Pa (I4/mmm): calculated and measured properties

Lattice constant c
- calculated, PBEsol: 3.139 Å
- calculated, r2SCAN: 3.167 Å
- experiment: 3.24 Å (body-centred tetragonal, 291 K)
- experiment: 3.23 Å (tetragonal)
- experiment: 3.241 Å (α, tetragonal)

Density
- calculated, r2SCAN: 15.67 g/cm³
- calculated, PBEsol: 16.38 g/cm³
- experiment: 15.37 g/cm³ (alpha, body-centred tetragonal)
- experiment: 15.42 g/cm³ (body-centered tetragonal, 298 K)
- experiment: 15.4 g/cm³ (bct)
- experiment: 15.41 g/cm³ (293 K)

Debye temperature
- calculated, r2SCAN: 197 K
- experiment: 185 K (compiled low-temperature limit)
- experiment: 180 K (calorimetric)